DFT results

According to vdW-DF-cx, rhombohedral ordered Sc0.5Al0.5N (R-3m, #166) has a mean atomic volume of 10 Å³/atom.
At the PET-OMat-S (machine-learned potential) level, YScCu2Si2 (Imm2) shows a mean atomic volume of 17 Å³/atom.
According to rVV10, orthorhombic AgNCO (Cmcm, #63) (-0.8% biaxial strain in the (010) plane) has a mean atomic volume of 15 Å³/atom.
According to r2SCAN-L, monoclinic Sr4GeTeI2 (P2/m, #10) (-1.5% uniaxial strain along [100]) has a mean atomic volume of 38 Å³/atom.
At the PBEsol level, orthorhombic mercury zinc telluride (HgZn2Te3) (Imm2, #44) shows a mean atomic volume of 30 Å³/atom.
According to r2SCAN+SOC, orthorhombic barium thallium oxide (Ba2Tl2O5) (Ima2, #46) (-1.2% biaxial strain in the (001) plane) has a mean atomic volume of 18 Å³/atom. Experiment gives unstrained Ba2Tl2O5 (Pnma) a volume of 18.17 Å³/atom (diffraction).
According to PBEsol, tetragonal niobium aluminum carbide (NbAlC) (P4/nmm, #129) has a mean atomic volume of 13 Å³/atom.
According to PET-OMat-S (machine-learned potential), tetragonal silver rubidium sulfide (Ag3RbS2) (P-4m2, #115) (at 0.5 GPa) has a mean atomic volume of 24 Å³/atom. In the lab, Ag3RbS2 (C2/m) at ambient pressure shows a volume of 23.08 Å³/atom (diffraction).